Calculated properties

When Sr₃Ti₂SnO₉ (space group #164) is calculated with r²SCAN, the lowest optical phonon at the zone centre (negative if imaginary) is 65.67 cm⁻¹, the mean electronic relative permittivity is 4.836, the long-wavelength refractive index (mean over directions) is 2.199 and the birefringence (extraordinary less ordinary index) is -0.020.

Experimentally, SnS (Pnma) at ambient pressure has a thermal conductivity of 1.23 W/(m K) (polycrystal, 295 K, less the electrons' part, laser flash). We ran GGA-PBEsol on α-stannous sulfide (pressure: 4 GPa) and found that its lowest optical phonon at the zone centre (negative if imaginary) is 35.98 cm⁻¹, its mean lattice thermal conductivity at 300 K is 2.988 W/(m K) and its mean lattice thermal conductivity at 300 K with a single isotope of each element is 3.045 W/(m K).